Hf2TiN2 (space group No. 160) by HSE → calculated VBM–CBM gap 0.0 eV
Ga5AlPBi5 (space group P3m1) by r²SCAN → crystallographic density D_x 6.690 g/cc, nearest-neighbor distance averaged over all atoms 2.648 Å, unit cell dimension a 4.378 Å, cell parameter along the c axis 21.70 Å, average of the 4 shortest interatomic distances from the Bi site 2.723 Å
CsScGeBr6 (space group No. 149) by HISS+SOC → calculated direct band gap 4.295 eV
ScSnIO6 (space group P312), +1.2% biaxial strain in the (0001) plane by GLLB-SC → calculated direct band gap 1.942 eV
LaCu2In3 (space group No. 191) by optB86b-vdW → formation energy per atom -0.2 eV per atom
fcc Au, +1.5% strain along the [111] axis, no transverse cell relaxation by HSE → electronic density of states near the Fermi level (within about 0.2 eV) 0.237 states/eV per atom, mean Fermi speed 16.26 10⁵ m/s, E_strained − E_unstrained 2.732 meV per atom, tension-positive uniaxial stress 2.838 GPa
ordered Zr0.75Ti0.25AgIn (space group No. 215) by PET-MAD-S 1.6 (machine-learned potential) → modulus of rigidity (Hill average) 27.63 GPa, Young's modulus (Voigt–Reuss–Hill average) 75.03 GPa, highest Gamma-point phonon wavenumber of the calculated cell 205.6 cm-1, ZrAgIn–TiAgIn mixing energy (F-43m endmembers as reference) 6.881 meV per atom, Hill-averaged Poisson ratio 0.358, isotropic aggregate V_P 4.084 km s⁻¹
Ti2Ni (space group No. 140) by PET-OMat-S (machine-learned potential) → volume 15 Å³/atom; vs experiment: Ti2Ni (Fd-3m): volume 14.94 Å³/atom (diffraction)
K3Cu3P2 (space group R-3m), at 4 GPa by HSE → lowest q = 0 optical phonon frequency ν_opt (minus sign if imaginary) 100.6 cm-1
SrAgO2 (space group No. 12), +2.4% strain along the [001] axis, no transverse cell relaxation by r²SCAN+D3(BJ) → lowest q = 0 optical phonon frequency ν_opt (minus sign if imaginary) 63.19 cm-1
KGaSi (space group P63/mmc) by r²SCAN+D3(BJ) → calculated VBM–CBM gap 0.4 eV
Sn2OFI (space group No. 67) by SevenNet-l3i5+D3(BJ) (machine-learned potential) → modulus of rigidity (Hill average) 16.42 GPa, Young's modulus (Voigt–Reuss–Hill average) 42.63 GPa, highest Gamma-point phonon wavenumber of the calculated cell 334.0 cm-1, Hill-averaged Poisson ratio 0.298, isotropic aggregate V_P 3.051 km s⁻¹, polycrystalline transverse sound velocity 1.636 km s⁻¹
SrMg3O4 (space group No. 221) by vdW-DF-C09 → calculated direct band gap 1.995 eV
α-SrSiO3 (space group C2/c), +0.8% biaxial strain in the (100) plane by r²SCAN50 → calculated direct band gap 9.657 eV
ordered Cd0.5Zn0.5Se0.25Te0.75 (space group No. 115) by LDA → electron effective mass 0.06 m_0
SrTaIr2Al (space group No. 119) by PET-MAD-S 1.6 (machine-learned potential) → formation energy per atom -0.7 eV per atom